compound	space group	case	functional	remark	result	measured
Nb3Ru	Immm	-	GGA-PBEsol	-	formation energy -0.19 eV/atom	-
TaW₆Al	#123	Ge on the Al site, 1/4 substitution	GGA-PBEsol	-	substitution energy 0.50 eV	-
BaV₂F₁₂	#1	atomically thin sheet, 1 layer thick	HISS	-	electron affinity 6.70 eV	-
LaIr2Al3	Cmcm	-	r²SCAN	-	volume 18.5 Å³/atom	-
Co3Sn2Se2	R-3m	-	r²SCAN	-	density of states within about 0.4 eV of the Fermi level 0.496 states/eV per atom; spin polarisation near the Fermi level -31.79 %; largest spin moment on one atom 1.239 μB	-
CrPS₃Te	#12	atomically thin sheet, 1 layer thick	DFT-LDA	-	magnetic moment 0.50 μB/atom	-
InGa₃As₄	#25	neutral Cu in an interstitial position, 32-atom cell, μi = μi(pure element)	r²SCAN	doubtful: the cell, or its vacuum, may be too small for this result	formation energy 2.18 eV	-
K2CdSiTe4	-	(100) film, about 13 Å thick (on the ordered crystal's own axes), with Se for the outermost Te	HSE12s	-	theoretical smallest direct gap 2.317 eV	-
D022 VPd3	I4/mmm	(100) surface, 7.6 Å film	PBEsol+DMFT	not the ground state	largest lasting moment of a d shell in the paramagnet 1.956 μB; largest instantaneous moment of a d shell 2.541 μB; mass enhancement of the quasiparticles 2.445	-
Ag₂ClBr (010) surface	#42	d_slab = 5.9 Å	r²SCAN	-	surface energy 0.14 J/m2	-
MoSSe	P3m1	I substituting for Se (site 3 of 3), 1 in 12	DFT-LDA	doubtful: it includes the strain energy of another functional's geometry	substitution energy 1.27 eV	-
Zr3Pd4Sb4	I-42m	neutral Zr-on-Sb antisite (site 1 of 2), 33-atom cell, from the pure elements	HSE	doubtful: it includes the strain energy of another functional's geometry	formation energy 4.01 eV	-
sodium hexafluoroferrate(III)	#14	-	DFT-LDA	-	largest spin moment on one atom 4.285 μB	-
IrAl₆Si₂ (101̄0) surface	#189	d_slab = 11.5 Å	HSE	-	theoretical band gap 0.00 eV	-
ScHfCo₂	#123	-	MS1	-	magnetic moment 0.32 μB/atom	-
MnCoPd₆	#123	neutral O in an interstitial position, 32-atom supercell	r²SCAN	-	largest shift of a host atom 0.211 Å	-
RbCuF3	I4/mcm	(100) surface, 5.9 Å film	PBEsol+DMFT	-	largest lasting moment of a d shell in the paramagnet 0.945 μB; largest instantaneous moment of a d shell 0.978 μB	-
Hf3TiS4Se4	P-3m1	N substituting for S (site 2 of 2), 1 in 12	HSE06+D3(BJ)	-	theoretical widest gap near the Fermi level 0.273 eV; theoretical gap between filled and empty levels 0.000 eV	-
RuNi₄Al₅	#83	neutral Al monovacancy (8-fold site), 30-atom supercell	AM05	-	density of states within about 0.4 eV of the Fermi level 0.468 states/eV per atom	-
HfSnSe₂Te₂	#164	-	rVV10	-	density of states within about 0.4 eV of the Fermi level 0.232 states/eV per atom	-
MgTi₂C (112̄0) surface	#166	d_slab = 7.7 Å	AM05	doubtful: it includes the strain energy of another functional's geometry	surface energy 2.38 J/m2	-
Y3AlC3	Pmma	Cd substituting for Al, 1 in 4	SOGGA	doubtful: it includes the strain energy of another functional's geometry	substitution energy 0.63 eV	-
M'-yttrium tantalate	-	Ca on the Y site, 1/4 substitution	HSE	-	theoretical widest gap near the Fermi level 5.201 eV; theoretical gap between filled and empty levels 0.000 eV; net spin moment of the cell 1 μB; largest spin moment on one atom 0.125 μB	undoped YTaO4 (P2/c): band gap = 5.1 eV (powder, absorption edge and luminescence excitation)
beta-Mn-type Mo₃Al₂C	-	vanadium on the Mo site, 1/12 substitution	r²SCAN	-	lattice constant a 6.838 Å; mean distance from the doped site to its 2 nearest neighbours 2.069 Å; change in volume per atom -0.678 %	-
BaSr₂CrF₈ (110) surface	#2	d_slab = 3.5 Å	HISS	-	magnetic moment 0.33 μB/atom	-
AlB₂PAs₂ (100) surface	#44	d_slab = 8.8 Å	GGA-PBEsol	-	surface energy 1.12 J/m2	-
CoNiSi₄	#59	neutral H in an interstitial position, 24-atom supercell	GGA-PBEsol	-	density of states within about 0.4 eV of the Fermi level 0.158 states/eV per atom	-
TiCoCuAl	#216	-	r²SCAN	-	lattice constant a 5.879 Å	-
Mo₆AgSe₈ Chevrel phase	-	neutral Ag on the Se site (next to 1 Ag and 3 Mo), 30-atom cell, μi = μi(pure element)	GGA-PBEsol	-	formation energy 2.72 eV	-
ZnBi₂MnO₆	#146	neutral O interstitial, 30-atom supercell	HSE	-	theoretical widest gap near the Fermi level 2.188 eV; theoretical gap between filled and empty levels 2.188 eV; net spin moment of the cell 9 μB; largest spin moment on one atom 2.695 μB	-
Tb₂BiO₂ (101) surface	#139	d_slab = 7.4 Å	GGA-PBEsol	-	magnetic moment 2.38 μB/atom	-
SbBrCl₃	#1	-	rMS-RPBEl	-	theoretical widest gap near the Fermi level 1.897 eV; theoretical gap between filled and empty levels 1.669 eV	-